Calculated properties

With PET-MAD-S 1.6 (machine-learned potential), we obtain for CdHgS2 [P3m1] (+1% uniaxial strain along [0001]) (remark: without LO-TO splitting) a highest-frequency Γ mode without LO–TO splitting of 288 cm-1.

Calculations on orthorhombic ordered Ge₀.₁₂₅Si₀.₈₇₅ [Amm2, No. 38] (keeping the SnSi₇ lattice) with r2SCAN (remark: without LO-TO splitting) yield a highest-frequency Γ mode without LO–TO splitting of 477 cm-1.

Calculations on trigonal ordered Cd₀.₅Hg₀.₅S₀.₇₅Se₀.₂₅ [P3m1, No. 156] (-2% equibiaxial strain in (101̄0)) with PET-OMat-S (machine-learned potential) (remark: without LO-TO splitting) yield a highest-frequency Γ mode without LO–TO splitting of 279 cm-1.

With MACE-MPA-0 (machine-learned potential), we obtain for Cd2STe [P3m1] (+4.5% biaxial strain in the (0001) plane, other dimensions held) (remark: without LO-TO splitting) a highest-frequency Γ mode without LO–TO splitting of 212 cm-1.

Calculations on tetragonal Mn-Fe-Ni compound MnFeNi₆ [P4/mmm, No. 123] with SevenNet-0 (machine-learned potential) (remark: without LO-TO splitting) yield a highest-frequency Γ mode without LO–TO splitting of 290 cm-1.

Calculations on monoclinic ordered W₀.₅Mo₀.₅O₃ [P2₁/m, No. 11] with SevenNet-0 (machine-learned potential) (remark: without LO-TO splitting) yield a highest-frequency Γ mode without LO–TO splitting of 969 cm-1.

With vdW-DF-cx, we obtain for rhombohedral ordered Mg₀.₅Hg₀.₅S [R3m, No. 160] (+3% equibiaxial strain in (0001)) (remark: without LO-TO splitting) a highest-frequency Γ mode without LO–TO splitting of 320 cm-1.

Calculations on rock salt BaS with PET-OMat-S (machine-learned potential) (remark: without LO-TO splitting) yield a highest-frequency Γ mode without LO–TO splitting of 136 cm-1. In experiments on it, the highest zone-centre phonon is 150 cm⁻¹ (infrared reflection TO mode).

Calculations on rhombohedral ordered In₀.₂₅Ga₀.₇₅Sb [R3m, No. 160] with r2SCAN (remark: without LO-TO splitting) yield a highest-frequency Γ mode without LO–TO splitting of 219 cm-1.

Calculations on Sr2TiSnO6 [I4/m] (at 6 GPa) with PBE (remark: without LO-TO splitting) yield a highest-frequency Γ mode without LO–TO splitting of 793 cm-1.

Calculations on Nb₂CSn MAX phase with r2SCAN (remark: without LO-TO splitting) yield a highest-frequency Γ mode without LO–TO splitting of 621 cm-1.

With PBE, we obtain for a sheet of MoS2 (-2.4% biaxial strain in its plane) (remark: without LO-TO splitting) a highest-frequency Γ mode without LO–TO splitting of 469 cm-1.

Calculations on orthorhombic cesium palladium arsenide (Cs₂PdAs₂) [Cmcm, No. 63] with PET-OMat-S (machine-learned potential) (remark: without LO-TO splitting) yield a highest-frequency Γ mode without LO–TO splitting of 280 cm-1.

With RPBE, we obtain for rhombohedral ordered ZnS₀.₅Te₀.₅ [R3m, No. 160] (remark: without LO-TO splitting) a highest-frequency Γ mode without LO–TO splitting of 277 cm-1.

Calculations on α-TeO₂ (-3.6% [110] uniaxial strain) with PBEsol (remark: without LO-TO splitting) yield a highest-frequency Γ mode without LO–TO splitting of 733 cm-1. When TeO2 (P41212) is measured, the highest zone-centre phonon is 786 cm⁻¹ (at 85 K, by Raman scattering, on a single crystal).

With PBEsol, we obtain for Ga2AlSbAs2 [I-4m2] (remark: without LO-TO splitting) a highest-frequency Γ mode without LO–TO splitting of 354 cm-1.

With PBE, we obtain for hcp Fe [P6₃/mmc, No. 194] (+3% [112̄0] uniaxial strain) (remark: doubtful; without LO-TO splitting) a highest-frequency Γ mode without LO–TO splitting of 323 cm-1.

With r2SCAN, we obtain for trigonal ordered HgS₀.₂₅Se₀.₇₅ [P3m1, No. 156] (keeping the Cd₄SSe₃ lattice) (remark: without LO-TO splitting) a highest-frequency Γ mode without LO–TO splitting of 253 cm-1.

Calculations on wurtzite CdS with CHGNet 0.3.0 (machine-learned potential) (remark: without LO-TO splitting) yield a highest-frequency Γ mode without LO–TO splitting of 240 cm-1. Experiment gives CdS (F-43m) a highest zone-centre phonon of 246 cm⁻¹ (film, 4.1 nm, 100 K, in situ resonant Raman).

Calculations on rhombohedral ordered NaTa₀.₅Nb₀.₅O₃ [R3, No. 146] with PBEsol (remark: without LO-TO splitting) yield a highest-frequency Γ mode without LO–TO splitting of 922 cm-1.

Calculations on delafossite AgAlO2 [R-3m] with LDA (remark: without LO-TO splitting) yield a highest-frequency Γ mode without LO–TO splitting of 718 cm-1. As measured, it has a highest zone-centre phonon of 711 cm⁻¹ (3-layer polytype, powder, Raman).

Calculations on orthorhombic barium titanium oxide (BaTiO₃) [Amm2, No. 38] (at p = 2.5 GPa) with PBEsol (remark: without LO-TO splitting) yield a highest-frequency Γ mode without LO–TO splitting of 509 cm-1. Experiment gives BaTiO3 (Amm2) at ambient pressure a highest zone-centre phonon of 532 cm⁻¹ (Raman scattering).

Calculations on orthorhombic ordered PtSn₀.₅Si₀.₅ [Pmn2₁, No. 31] with PET-OMAD-S (machine-learned potential) (remark: without LO-TO splitting) yield a highest-frequency Γ mode without LO–TO splitting of 377 cm-1.

Calculations on matlockite-type SrFCl [P4/nmm, No. 129] with MACE-MPA-0 (machine-learned potential) (remark: without LO-TO splitting) yield a highest-frequency Γ mode without LO–TO splitting of 291 cm-1.